Calculated properties

In the lab, bulk InS (orthorhombic, Pnnm) shows a smallest direct gap of 2.58 eV (single crystal, 10 K, optical absorption). Calculations on a 2D sheet of hexagonal indium(II) sulfide (InS) in P6<sub>3</sub>/mmc (layer number N = 1) with PBE0@PBE yield a calculated smallest direct gap of 3.428 eV.

Calculations on the (100) surface plane of tetragonal LiSbTe<sub>2</sub> in P-42<sub>1</sub>m (11.0 Å thin film) with HSE06 (remark: doubtful: the cell's symmetry or starting geometry may have kept it from a lower structure) yield a calculated smallest direct gap of 0.940 eV.

Calculations on the (001) surface of orthorhombic LaInO3 in Pnma (11.5 Å film) with PBE yield a calculated smallest direct gap of 2.057 eV.

Calculations on the (110) surface plane of orthorhombic hafnium tin sulfide HfSnS<sub>4</sub> in Imma (7.7 Å thin film) with PBEsol yield a calculated smallest direct gap of 0.905 eV.

With rSCAN, we obtain for the (11-20) surface plane of rhombohedral cesium hexafluoroniobate(V) (CsNbF<sub>6</sub>) in R-3 (8.0 Å thin film) a calculated smallest direct gap of 6.161 eV.

With HSE06@PBE, we obtain for InGaAlP3 in P3m1 a calculated smallest direct gap of 1.778 eV.

Calculations on the (010) surface plane of monoclinic ZnSiPAs in Cc (7.7 Å thin film) with AM05 yield a calculated smallest direct gap of 0.883 eV.

With PBE0@PBE, we obtain for trigonal Al<sub>3</sub>PAs<sub>2</sub> in P3m1 a calculated smallest direct gap of 3.501 eV.

Calculations on the (010) surface plane of sinoite (disilicon dinitride oxide) (5.5 Å thin film) with LDA yield a calculated smallest direct gap of 2.762 eV.

Experiment gives bulk CdSe0.2Te0.8 (alloy, F-43m) a band gap of 1.43 eV (photoluminescence). Calculations on the (010) surface plane of rhombohedral ordered CdSe<sub>0.2</sub>Te<sub>0.8</sub> in R3m (9.1 Å thin film) with PBEsol yield a calculated smallest direct gap of 1.373 eV.

With LDA, we obtain for a sheet of WSTe in R3m (1 layer) a calculated smallest direct gap of 1.651 eV.

With PBE, we obtain for the (010) surface plane of orthorhombic BeCd<sub>2</sub>SSe<sub>2</sub> in Imm2 (6.1 Å thin film) a calculated smallest direct gap of 1.348 eV.

Calculations on the (010) surface plane of monoclinic SiCO<sub>4</sub> in Cc (3.9 Å thin film) with PBE0@PBE yield a calculated smallest direct gap of 8.808 eV.

With HSE06, we obtain for a 2D sheet of trigonal TiPI in P3m1 (number of layers: 2) (remark: doubtful: the step to a band edge, which was taken from another method's bands, may not hold here) a calculated smallest direct gap of 0.651 eV.

With GLLB-SC, we obtain for a 2D sheet of monoclinic Bi<sub>3</sub>SbTe<sub>6</sub> in Cm (number of layers: 2) a calculated smallest direct gap of 0.906 eV.

Calculations on hexagonal ordered AlSe<sub>0.5</sub>S<sub>0.5</sub> in P6<sub>3</sub>mc with PBE+D3 yield a calculated smallest direct gap of 2.348 eV.

Calculations on CsCNS in Pnma with HSE06@PBE yield a calculated smallest direct gap of 5.544 eV.

Calculations on Cd2SSe in R3m with LDA yield a calculated smallest direct gap of 0.340 eV.

As measured, bulk Zn2NCl (Pna21) has a band gap of 3.21 eV. Calculations on the (010) surface plane of orthorhombic Zn<sub>2</sub>NCl in Pna2<sub>1</sub> (10.9 Å thin film) with HSE06 yield a calculated smallest direct gap of 3.575 eV.

Experiment gives HfSe2 (P-3m1) a smallest direct gap of 2.02 eV (1T, reflectivity). With HSE06@PBE, we obtain for 1T-hafnium(IV) selenide in P-3m1 a calculated smallest direct gap of 2.407 eV.

Calculations on the (11-20) surface plane of rhombohedral ordered Mg<sub>0.5</sub>Cd<sub>0.5</sub>Se in R3m (4.3 Å thin film) with HSE06@PBE yield a calculated smallest direct gap of 3.321 eV.

Calculations on a 2D sheet of trigonal MoSeTe in P-3m1 (layer number N = 1) with HSE06@PBE yield a calculated smallest direct gap of 1.898 eV.

With WC, we obtain for the (100) surface of Al5P2As3 in I-4m2 (5.9 Å film) a calculated smallest direct gap of 0.426 eV.

Experiment gives bulk GeSe2 (P21/c) a band gap of 2.5 eV (crystalline). With HSE06@PBE, we obtain for the (110) surface plane of cristobalite-like germanium(IV) selenide in I-42d (8.1 Å thin film) a calculated smallest direct gap of 2.400 eV.